Simulation summary

[DFT-HSE06] Pb3HgSnS5 (space group R3m, No. 160): heat of formation = -0.4 eV per atom
[DFT-HSE06] Lu2CuN3 (space group Immm, No. 71), on the lattice of La2CuN3: density of electronic states g(E) within roughly 0.2 eV on either side of the Fermi level = 0.347 states/eV per atom
[DFT-PBEsol] Al6Te2S (space group C2/m, No. 12): avg. 1NN shell distance (Al site) = 2.887 angstrom
[HSE06+D3(BJ)] laitakarite (Bi4Se3), +1% biaxial strain in the (10-10) plane: atomic volume = 29 Å3/atom [measured: unstrained Bi4Se3 (R-3m): volume = 30.08 Å³/atom (diffraction)]
[HSE12s] PbSn4O9 (space group C2, No. 5) (remark: without LO-TO splitting): ω_max(Γ) = 873 cm⁻¹
[DFT-PBEsol] In2AlAs2Sb (space group P-3m1), -1.5% biaxial strain in the (0001) plane, other dimensions held: density of electronic states g(E) within roughly 0.2 eV on either side of the Fermi level = 0.444 states/eV per atom, E_strain = 5.007 meV per atom, mean in-plane stress (negative in compression) = -2.447 GPa
[DFT-r2SCAN] Ta5WRu6 (space group Immm, No. 71): density of electronic states g(E) within roughly 0.4 eV on either side of the Fermi level = 0.506 states/eV per atom, shear modulus (VRH average) = 114.5 GPa, E_Hill = 301.7 GPa, Poisson's ratio from the Hill-averaged bulk and shear moduli = 0.317, longitudinal sound velocity v_l (polycrystalline) = 5.332 km s⁻¹, transverse acoustic velocity v_T in polycrystalline form = 2.758 km s⁻¹
[DFT (LDA)] Zr2I5Cl (space group Amm2): atomic volume = 34 Å3/atom
[DFT (LDA)] HfZr5GaSb2 (space group Amm2, No. 38), -3% biaxial strain in the (001) plane, other dimensions held: calculated VBM–CBM gap = 0.0 eV
[SevenNet-l3i5 (machine-learned potential)] ordered PtTe0.75Se1.25 (space group Pm, No. 6): heat of formation = -0.3 eV per atom
[DFT-PBEsol] PdAuSn6 (space group R-3, No. 148) (remark: without LO-TO splitting): ω_max(Γ) = 187 cm⁻¹
[DFT-r2SCAN] Ir3Co4Rh (space group P4mm), at 3 GPa: atomic volume = 13 Å3/atom